We ran N12-SX on Mg3SSe2(0 1 0) in Cc (18.6 Å film) and found that its EA is 2.64 eV.
We ran DFT (PBEsol) on the (11-20) surface of BaCu in R-3m (6.6 Å film) and found that its workfunction is 2.59 eV. In the lab, BaCu (P63/mmc) shows a work function of 2.5 eV.
When In incorporated on the Al sublattice (InAl) in Cr3Si-type Mo3Al (1 in 8) is calculated with HSE06 hybrid DFT, the density of electronic states g(E) within roughly 0.4 eV on either side of the Fermi level is 0.369 states/eV per atom.
When K2SrThSe4 in P2/m is calculated with r2SCAN+D3(BJ)-ATM, the computed largest E_g near the Fermi energy is 2.386 eV and the computed gap between the highest occupied and lowest unoccupied levels is 2.386 eV.
We ran rev-vdW-DF2 on Nb incorporated on the Hf sublattice (NbHf) in AlB2-type hafnium diboride in P6/mmm (1 in 8) (remark: doubtful: it includes the strain energy of another functional's geometry) and found that its substitutional energy is 1.02 eV.
We ran DFT-LDA on the (110) surface of Ga2NP in Pmc21 (9.1 Å film) and found that its EA is 4.25 eV.
We ran HSE06 hybrid DFT on I incorporated on the Se sublattice (ISe) (next to 3 Mg and 1 Zn) in MgZn5S4Se2 in P3m1 (1 in 6) (remark: doubtful: it includes the strain energy of another functional's geometry) and found that its substitutional energy is 2.70 eV.
We ran HISS on orthorhombic barium vanadium sulfide(1 1 0) (17.2 Å film) (remark: doubtful) and found that its ionisation energy is 4.70 eV.
When LaHfGe3 in P6_3/mmc is calculated with DFT (PBEsol), the B_0 is 99 GPa.
We ran MACE-MPA-0 (machine-learned potential) on Sn substituting for Nb in KNbO3 in Amm2 (1 in 8) and found that its substitutional energy is 4.87 eV.
When GaAl4PSb4(1 0 0) in Imm2 (8.5 Å film) is calculated with DFT-LDA (remark: doubtful: it includes the strain energy of another functional's geometry), the surface energy σ is 0.69 J m-2.
When Cs incorporated on the Ba sublattice (CsBa) in cubic perovskite BaFeO3 (1 in 8) is calculated with r2SCAN meta-GGA, the net spin magnetization integrated over the cell is 31 μB and the largest local spin magnetic moment μ_spin is 3.323 μB.
When Sr incorporated on the La sublattice (SrLa) (site 1 of 2) in CaLa5S8 in I-4 (1 in 10) is calculated with DFT (PBEsol), the substitutional energy is -0.05 eV.
We ran DFT (PBEsol) on CuTiGe in I4/mmm and found that its density of electronic states g(E) within roughly 0.2 eV on either side of the Fermi level is 0.367 states/eV per atom, its Hill-averaged shear modulus G_H is 82.20 GPa, its modulus of elasticity (Hill average) is 208.4 GPa, its second-order elastic constant C11 is 235.3 GPa, its second-order elastic constant C12 is 120.9 GPa and its second-order elastic constant C13 is 86.54 GPa.
We ran HSE06 hybrid DFT on Ir substituting for Pt in MgLaPt in P4/nmm (1 in 8) and found that its density of electronic states g(E) within roughly 0.4 eV on either side of the Fermi level is 0.514 states/eV per atom.
We ran DFT (PBEsol) on MgHgZn2Te3Se in Cm and found that its hole eff. mass (directional harmonic avg.) is 0.187 m_e and its energy relative to the composition-weighted average of MgHgZn2Se4 and MgHgZn2Te4 in their I-42m forms is 7.169 meV atom⁻¹.
We ran HSE06 hybrid DFT on a neutral Br vacancy (VBr) (next to 2 Mg) in CsRb2MgBr5 in Immm (36-atom cell) and found that its max. displacement of host atoms is 0.131 Å.
When the (101) surface of BaLa4 in I4/mmm (7.3 Å film) is calculated with r2SCAN+SOC, the workfunction is 2.67 eV.
When MgCd3HgTe5 in Cm is calculated with rMS-RPBEl, the hole eff. mass (directional harmonic avg.) is 0.187 m_e.
We ran r2SCAN meta-GGA on CoZnSn(0 1 0) in Ama2 (8.1 Å film) and found that its computed VBM–CBM gap is 0.00 eV.
We ran DFT (PBEsol) on Hf6VAs2 in P-62m and found that its average volume per atom is 18.7 Å³ per atom.
We ran DFT (PBEsol) on Ti2HgBr4 in C2/m and found that its Debye characteristic temperature from elastic data is 147.8 K.
We ran TPSS on Cr3Ir in Pm-3n and found that its density of electronic states g(E) within roughly 0.4 eV on either side of the Fermi level is 1.380 states/eV per atom.
We ran DFT (PBEsol) on Y8IrZn2(1 0 0) in C2/m (8.4 Å film) and found that its density of electronic states g(E) within roughly 0.2 eV on either side of the Fermi level is 1.241 states/eV per atom.
When a neutral Nb vacancy (VNb) (site 2 of 7) in TaNb7As2P6 in Cm (32-atom cell, from the pure elements) is calculated with SG4 (remark: doubtful: it includes the strain energy of another functional's geometry), the formation energy is 4.82 eV.
When NbRhCuIn(1 1 0) in F-43m (8.9 Å film) is calculated with BLYP, the workfunction is 3.69 eV.
When chalcopyrite silver indium selenide(1 1 0) (6.4 Å film) is calculated with DFT-LDA (remark: doubtful: it includes the strain energy of another functional's geometry), the surface energy σ is 0.42 J m-2.
When Sr3RuC4(0 1 0) in C2/m (5.6 Å film) is calculated with HSE06 hybrid DFT, the workfunction is 3.46 eV.
We ran MEAM (force field) on TiAlN2 in R-3m and found that its average volume per atom is 9.4 Å³ per atom.
We ran DFT (PBEsol) on GaAl3PSb3 in R3m and found that its lowest zone-center optical phonon frequency (negative if imaginary) is 41.40 cm⁻¹.
When Mo3VS6Se2 in Pm is calculated with GFN1-xTB (tight binding) (remark: doubtful: it relaxed to a cell whose proportions differ from the given one's by over 8%), the density of electronic states g(E) within roughly 0.4 eV on either side of the Fermi level is 0.508 states/eV per atom.
We ran DFT (PBEsol) on a (001) film of CoSe2 (about 10 Å thick, with S for the outermost Se) and found that its density of electronic states g(E) within roughly 0.2 eV on either side of the Fermi level is 0.740 states/eV per atom, its degree of spin polarisation around E_F is -13.03 % and its largest local spin magnetic moment μ_spin is 0.453 μB.